Q: What does Tersoff (force field) give for Ge$_{13}$Si$_3$ (Cm) (uniaxial ε_[010] = -1.5%, ε$_⊥$ = 0)?
A: The strain energy is 2.562 meV/atom and the tension-positive uniaxial stress is -2.491 GPa.

Task: estimate the PET-OMAD-S (machine-learned potential) result for In$_3$PAs$_2$ (Imm2).
Answer: volume 27 A^3/atom

Task: estimate the PBEsol result for MnCoNi$_2$ (Pmm2) ((001) plane strained biaxially by -1.5%).
Answer: density of states N(E) averaged over approximately E$_F$ ± 0.4 eV 1.288 states/eV per atom, near-E$_F$ spin polarization 24.63 %, maximum atom-resolved spin moment 2.825 μB, strain energy 4.244 meV/atom and half-trace of the in-plane stress tensor (compression negative) -4.553 GPa

Task: estimate the revPBE result for a free-standing 2D crystal of ZrPtS$_4$.
Answer: electron affinity (EA) 5.2 eV

Q: What does B3LYP give for GeInSb$_3$S$_7$ (P3m1)?
A: The calculated band gap is 1.5 eV.

Q: What does vdW-DF-C09 give for WMo$_3$S$_8$ (Imm2)?
A: The harmonic average of the effective mass of holes over crystal directions is 0.691 m0.

Task: estimate the TPSS result for CdSnO$_3$ (C2/m) (-1.2% [010] uniaxial strain).
Answer: calculated band gap 0.9 eV
In experiments on unstrained CdSnO3 (Pnma), the optical gap is 3.0 eV (at an unstated temperature).

Task: estimate the PBE+rVV10L result for Hf$_2$Pt$_2$S$_7$Se (Cm) (remark: doubtful: it includes the strain energy of another functional's geometry).
Answer: heat of formation -0.9 eV per atom

Task: estimate the PET-OMAD-S+D3(BJ) (machine-learned potential) result for HP3-SiS$_2$.
Answer: heat of formation -0.8 eV per atom
In the lab, SiS2 (Ibam) shows a formation enthalpy of -250 kJ/mol (298 K, thermochemical tables).

Task: estimate the r²SCAN+rVV10 result for a free-standing 2D crystal of TaWS$_3$Se (uniaxial strain ε$_{yy}$ = -1%, y in-plane and ⊥ shortest lattice vector).
Answer: density of states N(E) averaged over approximately E$_F$ ± 0.2 eV 0.450 states/eV per atom

Task: estimate the MACE-MPA-0 (machine-learned potential) result for PbSrTi$_2$O$_6$ (Fm-3m).
Answer: volume 12 A^3/atom

Q: What does GFN1-xTB (tight binding) give for CSi7 (Amm2) (-0.5% uniaxial strain along [010])?
A: The volume is 19 A^3/atom.

Task: estimate the PBE result for GeSn$_2$SiO$_8$ (C2/m).
Answer: heat of formation -1.8 eV per atom

Q: What does PBE give for RbPb$_2$PBr$_2$ (P-6m2) (ε$_{biax}$ = +2% in the (0001) plane, all other strains zero)?
A: The softest optical mode frequency at q = 0 (negative if unstable) is 25.52 cm⁻¹.

Task: estimate the r2SCAN result for KYSn$_2$O$_6$ (Amm2).
Answer: length of lattice vector a 8.098 Å, b 5.674 Å, c lattice constant 5.768 Å, ρ 5.782 g cm⁻³, mean nearest-neighbour (NN) spacing 2.132 Å and smallest first-neighbour distance of yttrium 2.316 Å

Q: What does PBE give for AlF$_3$ (R-3c) (constrained to the RhF$_3$ lattice)?
A: The mean nearest-neighbour (NN) spacing is 1.854 Å and the mean bond length between the Al site and its 6 nearest neighbours is 1.854 Å.

Q: What does r2SCAN give for ReSTe (Pm)?
A: The density of states N(E) averaged over approximately E$_F$ ± 0.4 eV is 0.297 states/eV per atom.

Q: What does PBE+D3(BJ) give for WMoSe$_2$Te$_2$ (P-6m2) ((0001) plane strained biaxially by -0.75%)?
A: The volume is 22 A^3/atom.

Task: estimate the PBEsol result for γ-MgH$_2$ (Pbcn) (relaxed from the Pbcn phase).
Answer: volume 10 A^3/atom
As measured, MgH2 (P42/mnm) has a volume of 10.27 Å³/atom (diffraction).

Q: What does PBEsol give for ThCr2Si2-type LaCo$_2$P$_2$ (I4/mmm) (antiferromagnetic order between adjacent (100) planes) (remark: doubtful)?
A: The total magnetic moment per atom is 0.0 μB per atom.
Experimentally, LaCo2P2 (tetragonal, I4/mmm) has a saturation moment per atom of 0.156 μB (magnetic measurement).

Task: estimate the r2SCAN result for AsB$_3$O$_6$ (C2) (+2% [001] uniaxial strain).
Answer: electron effective mass m* 1.31 m0

Task: estimate the AM05 result for hcp Ag (ε$_{biax}$ = +1.5% in the (0001) plane, all other strains zero).
Answer: density of states N(E) averaged over approximately E$_F$ ± 0.2 eV 0.298 states/eV per atom and mean magnitude of the group velocity on the Fermi surface 13.05 10⁵ m/s

Task: estimate the WC result for Nb2O5 (Cmmm) (+1.2% uniaxial strain along [100]).
Answer: strain energy 1.459 meV/atom and tension-positive uniaxial stress 2.742 GPa

Q: What does r2SCAN give for AgKTa2S6 (Cmmm)?
A: The ρ is 5.495 g cm⁻³, the mean nearest-neighbour (NN) spacing is 2.525 Å, the length of lattice vector a is 9.284 Å, the b is 9.445 Å, the c lattice constant is 4.833 Å and the mean bond length between the K site and its 4 nearest neighbours is 2.992 Å.